DFT (r2SCAN) gives trigonal W2HfC3 (P-3m1) a volume per atom of 11.0 Å³/atom.
DFT (r2SCAN) gives SrMn2As2 (P-3m1) a calculated density of 4.97 g/cm³ and a cohesive energy per atom of 3.73 eV per atom.
DFT (r2SCAN) predicts that marcasite-type RuP2 has a bulk modulus of 200 GPa.
DFT (r2SCAN) predicts that CaMgMo2N4 (P-3m1) has a volume per atom of 10.4 Å³/atom.
DFT (r2SCAN) predicts that orthorhombic Mn3KAsTe2 (Immm) has a calculated E_gap of 1.38 eV.
r²SCAN+U, with Eu²⁺ and U = 5 eV predicts that EuBeSiO4 (P63) has a r2SCAN+U energy of the lowest unoccupied 4f state of 12.5 eV and a r2SCAN+U energy of the highest occupied 4f state of 2.1 eV.
r²SCAN+U gives monoclinic NiTlCs2O4 (C2/m) a volume per atom of 21.2 Å³/atom.
DFT (r2SCAN) gives tetragonal Co4NaO8 (I4/m) an enthalpy of formation of -1.33 eV per atom.
hybrid DFT (HSE06) gives orthorhombic FeSrNaF6 (P212121) a HSE06 band gap reduction on ferromagnetic spin alignment of 0.04 eV and a HSE06 energy gap of the FM spin configuration of 5.34 eV.
hybrid DFT (HSE06) predicts that monoclinic NaCs2AsO4 (P21/m) has a calculated E_gap of 5.62 eV.
DFT (r2SCAN) predicts that orthorhombic CuNa4O4 (Cmcm) has a maximum local moment m_max of 1.07 μ_B, a saturation magnetization of 0.00 T and an energy of the lowest non-ferromagnetic order relative to the ferromagnetic state of -18 meV per magnetic atom.
DFT (r2SCAN) predicts that orthorhombic PtSr2H6 (Cmce) has a calculated density of 5.75 g/cm³, a formation energy with respect to competing phases of -30 meV atom⁻¹ and a cohesive energy per atom of 3.26 eV per atom.
DFT (r2SCAN) predicts that orthorhombic Co2LuGdO6 (Pmc21) has a calculated E_gap of 1.12 eV.
DFT (r2SCAN) predicts that rhombohedral CrMn3TlO8 (R-3m) has a calculated density of 4.73 g/cm³, a formation energy with respect to competing phases of 16 meV atom⁻¹ and a cohesive energy per atom of 4.89 eV per atom.
DFT (r2SCAN) predicts that KLi2FeO3 (Cmcm) has a volume per atom of 12.0 Å³/atom.
PBE+U gives gamma-Fe2SiO4 (Fd-3m) a volume per atom of 10.4 Å³/atom. Experiment gives it a volume of 9.98 Å³/atom (296 K, diffraction).
DFT (r2SCAN) predicts that rhombohedral Ni5Ca2B2 (R-3m) has a calculated density of 5.84 g/cm³, a formation energy with respect to competing phases of 6 meV atom⁻¹, a cohesive energy per atom of 4.75 eV per atom and a density of states at the Fermi level of 0.45 per eV per atom.
r²SCAN+rVV10 predicts that tetragonal Cd4Ag2PtRh (P4/mmm) has a bulk modulus of 118 GPa.
DD-r²SCANH with spin-orbit coupling gives orthorhombic AgNaTe (Pnma) a calculated E_gap of 1.35 eV.
r²SCAN+rVV10 predicts that monoclinic UO2F (P21/m) has a volume per atom of 14.2 Å³/atom.
DFT (PBE) predicts that tetragonal Ag2AcBS4 (I-42m) has an enthalpy of formation of -0.86 eV per atom.
r²SCAN+rVV10 predicts that rhombohedral ordered UAs0.5P0.5 (R-3m) has an enthalpy of formation of -1.21 eV per atom.
DFT (PBEsol) predicts that cubic GaTlCs2F6 (Fm-3m) has an absolute ratio of negative- to positive-Grüneisen mode contributions to thermal expansion at 300 K (PBEsol) of 0.0 %.
DFT (r2SCAN) predicts that orthorhombic Ir2AcEr6Po2 (Imm2) (element: F) (remark: 4f levels left out) has an average binding energy of interstitial F of 5.88 eV, a relative volume change on filling with fluorine of 3.5 %, an energy above the convex hull of competing phases when fully loaded with fluorine of 63 meV atom⁻¹, an average binding energy E_b of the fluorine filling the structure of 5.88 eV and a magnitude of the volume change per added F atom of 5.5 Å³.
r²SCANh predicts that orthorhombic WBeN2 (Pbca) has an enthalpy of formation of -0.89 eV per atom.
DFT (r2SCAN) gives tetragonal Fe4MnVSi2 (P4/mmm) a volume per atom of 11.2 Å³/atom.
DFT (r2SCAN) predicts that cubic SrLi (Pm-3m) has a calculated density of 2.01 g/cm³, a cohesive energy per atom of 1.67 eV per atom and a density of states at the Fermi level of 1.07 per eV per atom.
DFT (PBE) gives Y8P3I8 (R-3m) a calculated density of 4.54 g/cm³, a formation energy with respect to competing phases of 17 meV atom⁻¹, a cohesive energy per atom of 4.29 eV per atom and a density of states at the Fermi level of 0.32 per eV per atom.
hybrid DFT (HSE06) predicts that CoCrVO5 (C2/c) has a volume per atom of 11.8 Å³/atom.
r²SCAN+rVV10 predicts that Sb2SeCl (R-3m) has an enthalpy of formation of -0.44 eV per atom.
DFT (r2SCAN) gives double perovskite YbNaCs2Cl6 a net spin moment of 0.00 Bohr magnetons per atom.
DFT (r2SCAN) predicts that rhombohedral Cr3Fe2CaO8 (R-3m) has an enthalpy of formation of -2.23 eV per atom.